With AM05, we obtain for WAl2 (space group No. 225) a density of states within about 0.2 eV of the Fermi energy of 1.118 states/eV per atom and an average band velocity magnitude at E_F of 3.896 10⁵ m/s. With SevenNet-l3i5+D3(BJ) (machine-learned potential), we obtain for LaScTa2O8 (space group No. 3) (remark: without LO-TO splitting) a top zone-centre optical mode of 792 cm^-1. Calculations on SiZr2TiO8 (space group No. 82) with SevenNet-0 (machine-learned potential) yield a VRH shear modulus G of 47.81 GPa, a VRH-averaged elastic modulus E of 132.7 GPa, a C11 of 315.1 GPa, a C12 of 185.2 GPa, a C13 of 124.3 GPa and a C33 of 288.9 GPa. With DFT (PBEsol), we obtain for LiCdF3 (space group Pm-3m) an electron band mass of 0.49 m₀. Calculations on Sc4In3N7 (space group No. 12) with DFT (PBEsol) yield an electron band mass of 0.89 m₀. Calculations on alpha-LiGaO2 (space group R-3m) (-1.5% uniaxial strain along [0001]) with PW91 yield a strain energy of 1.317 meV/atom and a tension-positive uniaxial stress of -3.018 GPa. Calculations on Pt2Ru3 (space group No. 139) (+0.8% (001) biaxial strain) with DFT (PBE) yield a unit-cell edge length a of 2.741 Å, a c-axis length of 19.46 Å, a mass per unit volume of 15.75 g/cm^3, an average nearest-neighbour interatomic distance of 2.707 Å, a shortest bond length from Pt to its first coordination sphere of 2.741 Å and a distance from platinum to the furthest atom in its first coordination sphere of 2.879 Å. Calculations on Fe3PtNi2 (space group P4/mmm) with PET-OMat-S (machine-learned potential) yield a lowest Γ-point phonon frequency excluding acoustic modes (imaginary reported as negative) of 82.08 cm^-1. With DFT (PBE), we obtain for Pt2PdNiSi4 (space group No. 6) (+1.2% (100) biaxial strain) a cell volume per atom of 15 Å³/atom. With DFT (PBE), we obtain for MnP-type platinum monogermanide (space group No. 62) (biaxially strained by +2.25% in the (001) plane, cell otherwise fixed) a density of states within about 0.2 eV of the Fermi energy of 0.256 states/eV per atom. With MS2, we obtain for Cr3SnN (space group No. 166) a calculated E_gap of 0.0 eV. Calculations on calcium-ferrite-type CaCo2O4 (+1% uniaxial deformation along [100]) with r2SCAN meta-GGA yield a unit-cell edge length a of 8.868 Å, a lattice constant b of 2.902 Å, a c-axis length of 10.23 Å, a mass per unit volume of 5.599 g/cm^3, an average nearest-neighbour interatomic distance of 1.972 Å and a shortest bond length from Ca to its first coordination sphere of 2.325 Å. In experiments on CaCo2O4 (Pnma), a = 8.789, b = 2.901, c = 10.282 Å (powder X-ray diffraction, on the paper's own axes). With DFT-LDA, we obtain for SnGe3 (space group No. 115) (-1% uniaxial deformation along [110]) a calculated E_gap of 0.0 eV. Calculations on a sheet of CrPS4 (-0.5% biaxial strain in its plane) with DFT (PBEsol) yield a conduction band minimum below the vacuum level of 5.0 eV. Calculations on Li2TiMoO6 (space group R3) (+1.5% biaxial strain in the (11-20) plane) with PET-OMAD-S+D3(BJ) (machine-learned potential) yield a cell volume per atom of 10 Å³/atom. Calculations on InGa3O6 (space group Cm) (-1% biaxial strain in the (010) plane) with DFT (PBE) yield an electron band mass of 0.21 m₀. Calculations on SbTaC2 (space group No. 160) with PBE+D3(BJ) yield a mass per unit volume of 7.489 g/cm^3, an average nearest-neighbour interatomic distance of 2.093 Å, a unit-cell edge length a of 3.389 Å, a c-axis length of 21.85 Å and a mean distance d_avg of the 4 nearest atoms from the Ta site of 2.047 Å. With DFT-LDA, we obtain for Li2TaSbN4 (space group No. 12) a mass per unit volume of 7.391 g/cm^3, an average nearest-neighbour interatomic distance of 2.120 Å, a unit-cell edge length a of 10.19 Å, a lattice constant b of 3.071 Å, a c-axis length of 5.419 Å and an angle β between the conventional lattice vectors a and c of 99.21 degrees. Calculations on GeS (germanium monosulfide) (space group No. 216) with MACE-MPA-0 (machine-learned potential) (remark: doubtful: it includes the strain energy of another functional's geometry) yield an enthalpy of formation of 0.1 eV per atom. When GeS (orthorhombic, Pnma) is measured, the formation enthalpy is -69 kJ/mol. With DFT-LDA, we obtain for PtPd3Ni2Si3 (space group No. 38) (+3% uniaxial deformation along [100]) a cell volume per atom of 13 Å³/atom. Calculations on LaCd (space group No. 221) (in the unit cell of LaZn) with vdW-DF yield a bulk modulus B of 72 GPa. Calculations on B2 ScAg (space group Pm-3m) with r2SCAN meta-GGA yield a cell volume per atom of 20 Å³/atom. When it is measured, the volume is 19.86 Å³/atom (diffraction). With DFT (PBEsol), we obtain for HTT La2NiO4 a cell volume per atom of 13 Å³/atom. Measurements on it find a volume of 13.61 Å³/atom (diffraction). With DFT (PBE), we obtain for La3FeAl2O9 (space group No. 123) (under uniaxial strain of +3% in the [001] direction, other dimensions fixed) a magnetic moment per atom of 0.2 μ_B/atom.